DFT results

HSE06@PBE gives ellisite (Tl3AsS3) [R3m] a computed smallest valence-to-conduction band gap at the same k-point of 1.681 eV.

DFT-PBEsol predicts that calcium selenate (CaSeO4) [F-43m, No. 216] has a computed smallest valence-to-conduction band gap at the same k-point of 2.698 eV.

HSE06@PBE predicts that SbSBr [Pnma] has a computed smallest valence-to-conduction band gap at the same k-point of 2.553 eV. As measured, SbSBr (Pnma) has a band gap of 2.22 eV (SbSI type).

PBE0@PBE predicts that ordered Mg0.5Zn0.5F2 [P-42_1m, No. 113] has a computed smallest valence-to-conduction band gap at the same k-point of 8.352 eV.

PBE0@PBE gives InBPSb [R3m, No. 160] a computed smallest valence-to-conduction band gap at the same k-point of 1.949 eV.

DFT-HSE06 predicts that alpha-bismuth niobate (+4.5% [100]/[010] shear strain) (remark: doubtful: the step to a band edge, which was taken from another method's bands, may not hold here) has a computed smallest valence-to-conduction band gap at the same k-point of 4.456 eV. In the lab, unstrained BiNbO4 (P-1) shows a band gap of 3.36 eV (powder, diffuse reflectance).

DFT (LDA) predicts that ordered Sn0.5Si0.5O2 [Cmmm, No. 65] (-1.5% equibiaxial strain in (001), other strain components zero) has a computed smallest valence-to-conduction band gap at the same k-point of 2.812 eV.

DFT-HSE06 gives SnNaP [P6_3mc, No. 186] a computed smallest valence-to-conduction band gap at the same k-point of 1.970 eV.

GW (G₀W₀@PBE) gives SrZnPF [P4/nmm] a computed smallest valence-to-conduction band gap at the same k-point of 1.728 eV.

HSE06@PBE predicts that a sheet of molybdenum disulfide (MoS2) (ε_biax = +3.6% in plane) has a computed smallest valence-to-conduction band gap at the same k-point of 1.744 eV.

HSE06@PBE predicts that Zn2MgO3 [P3m1, No. 156] (16 GPa) has a computed smallest valence-to-conduction band gap at the same k-point of 3.348 eV. In the lab, Zn2MgO3 (alloy, P63mc) shows a band gap of 3.99 eV (film, optical transmission).

DFT-r2SCAN gives Ge3Si7 [Imm2] a computed smallest valence-to-conduction band gap at the same k-point of 0.630 eV.

PBE+D3(BJ) predicts that Ga4TeSe2S [P3m1, No. 156] (ε_biax = -1.2% in the (0001) plane) has a computed smallest valence-to-conduction band gap at the same k-point of 0.564 eV.

GW (G₀W₀@PBEsol) predicts that anatase titanium dioxide has a computed smallest valence-to-conduction band gap at the same k-point of 3.958 eV. Experimentally, it has a smallest direct gap of 3.5 eV (anatase).

PBE0@PBE predicts that w-BN [P63mc] (-1.5% biaxial strain in the (0001) plane) has a computed smallest valence-to-conduction band gap at the same k-point of 10.72 eV. Measurements on BN (hexagonal (layered), P63/mmc) find a smallest direct gap of 6.42 eV (film, 300 K, photocurrent excitation spectroscopy).

DFT-PBE predicts that SnGe2STe2 [Cm, No. 8] (-1% axial strain in the [010] direction) has a computed smallest valence-to-conduction band gap at the same k-point of 0.584 eV.

DFT-PBEsol predicts that spinel CdGa2O4 [Fd-3m] (+2% uniaxial strain along [110]) has a computed smallest valence-to-conduction band gap at the same k-point of 1.456 eV. In experiments on unstrained CdGa2O4 (Fd-3m), the band gap is 3.5 eV (powder, diffuse reflectance).

HSE06@PBE gives cubic BaZrO3 [Pm-3m] (at 8 GPa, started as Amm2) a computed smallest valence-to-conduction band gap at the same k-point of 5.332 eV. Measurements on BaZrO3 (cubic perovskite, Pm-3m) at ambient pressure find a smallest direct gap of 4.86 eV (UV-visible transmittance).

DFT-PBEsol gives MgZn4O5 [C2/m] (+2.25% uniaxial strain along [001], other dimensions held) a computed smallest valence-to-conduction band gap at the same k-point of 1.558 eV. In the lab, Zn0.8Mg0.2O (alloy, Fm-3m) shows a smallest direct gap of 4.73 eV (film, abstract says band gap).

r2SCAN+rVV10 predicts that Bi2Te2Se [R-3m, No. 166] (-4.5% equibiaxial strain in (0001), other strain components zero) has a computed smallest valence-to-conduction band gap at the same k-point of 0.325 eV. When unstrained Bi2Te2Se (R-3m) is measured, the band gap is 0.29 eV (maximum of Bi2Te3-Bi2Se3 alloy series, near this composition).

DFT-PBEsol predicts that gallium nitride (GaN) (+1% axial strain in the [1-100] direction) has a computed smallest valence-to-conduction band gap at the same k-point of 1.525 eV. Experimentally, unstrained GaN (hexagonal, P63mc) has a band gap of 3.44 eV (298 K).

HSE03 predicts that TiSn3S7Se [P3m1] has a computed smallest valence-to-conduction band gap at the same k-point of 0.708 eV.

GW (G₀W₀@PBE) gives PtZrS4 [P2/m, No. 10] (-3% equibiaxial strain in (100), other strain components zero) a computed smallest valence-to-conduction band gap at the same k-point of 1.071 eV.

PBE+D3 gives ordered Mg0.5Hg0.5S [R3m, No. 160] a computed smallest valence-to-conduction band gap at the same k-point of 0.932 eV.

rev-vdW-DF2 predicts that lead(II) oxide (PbO) [Pmn2_1, No. 31] (ε_biax = +1.6% in the (010) plane) has a computed smallest valence-to-conduction band gap at the same k-point of 1.869 eV. Measurements on unstrained PbO (P4/nmm) find a smallest direct gap of 2.84 eV (300 K, optical absorption).

DFT-HSE06 predicts that Sc3InO6 [Cm, No. 8] has a computed smallest valence-to-conduction band gap at the same k-point of 5.446 eV.

PBE+D3(BJ) predicts that ordered ZnS0.5Se0.5 [P-4m2, No. 115] (ε_biax = +0.75% in the (110) plane) has a computed smallest valence-to-conduction band gap at the same k-point of 1.575 eV.

DFT-PBE gives AlGa2ScN4 [P3m1, No. 156] (16 GPa) a computed smallest valence-to-conduction band gap at the same k-point of 2.899 eV.

revPBE+D3(BJ) gives ordered GaP0.8As0.2 [R3m, No. 160] (-0.8% axial strain in the [1-100] direction) a computed smallest valence-to-conduction band gap at the same k-point of 1.384 eV. Measurements on GaP0.8As0.2 (alloy, F-43m) find a smallest direct gap of 2.44 eV (polycrystal, 1e+17 carriers per cm³, 300 K, electroreflectance).

DFT-HSE06 gives ordered Ge0.5Si0.5O2 [C2, No. 5] (ε_biax = +1% in the (010) plane) a computed smallest valence-to-conduction band gap at the same k-point of 5.706 eV.

revPBE+D3(BJ) gives As2S3 [C2/m] a computed smallest valence-to-conduction band gap at the same k-point of 0.826 eV. Measurements on As2S3 (phase not stated) find a smallest direct gap of 2.9 eV (single crystal, optical absorption and reflectivity).

HSE06@PBE gives LaLuO3 [P3m1] (-0.75% biaxial strain in the (0001) plane) a computed smallest valence-to-conduction band gap at the same k-point of 6.481 eV. When unstrained LaLuO3 (perovskite, Pnma) is measured, the optical gap is 5.6 eV.